Computed values

crystal & symmetry & system & method & atomic volume [Å^3/atom] & experiment \\
\hline
Sc$_2$NbZn & P4/mmm, no. 123 & -3.6% (100) biaxial strain & DFT-HSE06 & 18.9 & - \\
CaNiC & P42/mmc & - & DFT-HSE06 & 15.8 & - \\
SrMg$_3$SnN$_4$ & Cm, no. 8 & +0.75% (001) biaxial strain & DFT-PBEsol & 14.2 & - \\
SrBi2O6 & P-31m & - & DFT-PBEsol & 16.0 & volume 15.77 Å³/atom (diffraction) \\
HfScTa2Ga2 & Imma & - & SG4 & 18.6 & - \\
Ti$_2$CuPd$_5$ & I4/mmm, no. 139 & -1.2% (001) biaxial strain & DFT-PBEsol & 14.0 & - \\
NdTeF & Cmme, no. 67 & - & PBEsol+U & 21.7 & - \\
LiAlS2 & P63/mmc & - & DFT-r2SCAN & 19.5 & - \\
Rh$_2$ZnSi$_2$ & P4/mbm, no. 127 & - & r2SCAN+rVV10 & 13.4 & - \\
CaTl2Br4 & C2/m & - & DFT-HSE06 & 36.6 & - \\
Ba2ScSnO6 & Fm-3m & - & SevenNet-l3i5 (machine-learned potential) & 14.9 & - \\
Sr$_3$BPO$_3$ & P6$_3$/mmc, no. 194 & - & SevenNet-0 (machine-learned potential) & 19.6 & volume 19.02 Å³/atom (diffraction) \\
L21 TiCu$_2$Al & - & +0.8% (001) biaxial strain & EAM (force field) & 14.5 & unstrained TiCu2Al (Fm-3m): volume 13.66 Å³/atom (diffraction) \\
LiVPtZn & F-43m, no. 216 & - & PET-OMat-S (machine-learned potential) & 13.6 & - \\
Ag2HgSnS4 & I-42m & +0.5% uniaxial strain along [001] & DFT-PBEsol & 23.9 & - \\
half-Heusler HfCoBi & F-43m & - & DFT-PBEsol & 19.1 & - \\
Ni$_2$In$_3$ & P-3m1, no. 164 & - & MACE-MPA-0 (machine-learned potential) & 18.3 & volume 17.65 Å³/atom (diffraction) \\
SrPbTeO6 & P312 & - & optB86b-vdW & 15.4 & - \\
Pd3Sn4 & C2/m & - & DFT-HSE06 & 20.4 & - \\
HfSnS$_2$Se$_2$ & P-3m1, no. 164 & - & DFT (LDA) & 22.3 & - \\
Ag2MnPbSe4 & I-42m & - & PET-OMat-S (machine-learned potential) & 28.1 & - \\
AlB$_2$N$_3$ & Imm2, no. 44 & pressure: 5 GPa & DFT (LDA) & 7.0 & - \\
MoNiAl2 & Fm-3m & - & DFT-PBEsol & 13.3 & - \\
Cu$_2$In & Cmcm, no. 63 & pressure: 8 GPa & MS-B86bl & 13.9 & - \\
ordered Si$_{0.5}$Ge$_{0.1}$Sn$_{0.4}$ & R3m, no. 160 & pressure: 2 GPa & DFT-r2SCAN & 25.3 & - \\
IrCuZn4 & P4/mmm & - & PET-OMAD-S (machine-learned potential) & 15.9 & - \\
Ta$_3$Co & P4/mmm, no. 123 & - & PET-OMat-S (machine-learned potential) & 16.3 & - \\
CaCuO2 & P4/mmm & - & OFR2 & 11.6 & - \\
AgCu$_2$Sn & Ama2, no. 40 & - & DFT-PBEsol & 15.4 & - \\
Ga3AlP3As & Amm2 & - & r2SCAN+D3(BJ) & 20.6 & - \\
full-Heusler MnFe$_2$Si & - & -0.75% strain applied along the [001] axis & MS0 & 10.7 & unstrained MnFe2Si (Fm-3m): volume 10.92 Å³/atom (diffraction) \\
hexagonal WSi2 & P6222 & -1% uniaxial strain along [1-100] & DFT-PBEsol & 13.2 & unstrained WSi2 (I4/mmm): volume 13.48 Å³/atom (diffraction) \\